Simulation summary

[r²SCAN+rVV10] LaF3 in P6_3/mmc: volume = 13.6 Å³/atom [experiment: volume 13.70 Å³/atom (diffraction)]
[r²SCAN] InWO4 in P-1: volume = 11.9 Å³/atom
[r²SCAN] LaGa2H in P-6m2: volume = 17.8 Å³/atom
[r²SCAN] LiSbS2 in C2/c: volume = 21.6 Å³/atom
[GGA-PBE] Li3U2N5 in Cmmm: volume = 13.2 Å³/atom
[r²SCAN+rVV10] AgHgSbSeS2 in Cmc21: volume = 24.8 Å³/atom
[GGA-PBE] Gd in P6/mmm: volume = 33.0 Å³/atom [experiment: Gd (P63/mmc): volume 33.05 Å³/atom (106 K, diffraction)]
[r²SCAN] VWB in Pnma: volume = 11.2 Å³/atom
[r²SCAN] ScNi in Cmcm: volume = 16.3 Å³/atom [experiment: ScNi (Pm-3m): volume 15.94 Å³/atom (diffraction)]
[r²SCAN+rVV10] KAg3Te3 in Fmmm: volume = 30.3 Å³/atom
[GGA-PBE] RbAlF4 in I-42m: volume = 21.2 Å³/atom [experiment: RbAlF4 (P4/mbm): volume 13.74 Å³/atom (diffraction)]
[r²SCAN] ScAl2 in P63/mmc: volume = 18.0 Å³/atom
[r²SCAN] CuCl2 in C2/c: volume = 22.6 Å³/atom [experiment: CuCl2 (C2/m): volume 21.92 Å³/atom (diffraction)]
[vdW-DF-cx] AlOCl in Pmmn: volume = 15.2 Å³/atom [experiment: volume 16.71 Å³/atom (diffraction)]
[r²SCAN+D4] Bi4Ge5Te11 in Cm: volume = 31.6 Å³/atom
[r²SCAN] Ac2AuTl in Fm-3m, no spin: volume = 32.5 Å³/atom
[GGA-PBE] K2NiCoF6 in P4/mmm: volume = 13.7 Å³/atom
[r²SCAN] LiTaN2 in I41/amd, no spin: volume = 10.0 Å³/atom
[r²SCAN+rVV10] NaOH in Amm2: volume = 9.3 Å³/atom [experiment: NaOH (P21/m): volume 10.98 Å³/atom (diffraction)]
[r²SCAN+D4] HgI2 in C2/m: volume = 41.2 Å³/atom [experiment: HgI2 (P42/nmc): volume 39.67 Å³/atom (200 K, diffraction)]
[r²SCAN] Eu3AsN in Pm-3m: volume = 23.8 Å³/atom
[r²SCAN] Ac4Cu3IrO12 in C2/m: volume = 12.6 Å³/atom
[r²SCAN+rVV10] RbInSn2Br6 in Pmc2_1: volume = 34.6 Å³/atom
[r²SCAN+U] Cs2MnO3 in Cmcm: volume = 21.0 Å³/atom